Simulation summary

At the PET-OMat-S (machine-learned potential) level, VTaC2 in R-3m (+0.75% uniaxial strain along [0001]) shows a volume of 10.2 A^3/atom.
At the LDA level, Ta2O5 in Cmmm (-0.5% biaxial strain in the (010) plane) shows a volume of 13.5 A^3/atom. In experiments on unstrained Ta2O5 (Pmmm), the volume is 12.73 Å³/atom (diffraction).
According to WC, cubic CoFe in Pm-3m (+3% strain applied along the [111] axis) has a volume of 11.2 A^3/atom. When unstrained CoFe (Pm-3m) is measured, the volume is 11.66 Å³/atom (diffraction).
At the r²SCAN level, hexagonal ZrMoN2 in P-6m2 shows a volume of 12.8 A^3/atom.
At the PET-OMat-S+D3(BJ) (machine-learned potential) level, monoclinic Zn2SnGeN4 in Pc (under an applied pressure of 5 GPa) shows a volume of 12.1 A^3/atom.
According to PBE, cubic RhAl3 in Pm-3m has a volume of 14.5 A^3/atom.
At the PBEsol level, Sr2HfPbO6 in Pmm2 shows a volume of 14.5 A^3/atom.
According to r²SCAN+D3(BJ), trigonal Hf2TiSe4Te2 in P3m1 ((0001) biaxial strain, ε = +1.6%) has a volume of 26.5 A^3/atom.
At the SevenNet-0 (machine-learned potential) level, tetragonal Rb2PbZnBr6 in P4/mmm (under an applied pressure of 1.5 GPa) shows a volume of 34.8 A^3/atom.
At the PBE+D3(BJ) level, trigonal Mo2SSe2Te in P3m1 shows a volume of 20.1 A^3/atom.
According to PBEsol, orthorhombic MgGeSb2 in Pna2_1 has a volume of 31.2 A^3/atom.
According to PBEsol, Hf2Zr2WC5 in R-3m (+1% biaxial strain in the (0001) plane) has a volume of 12.1 A^3/atom.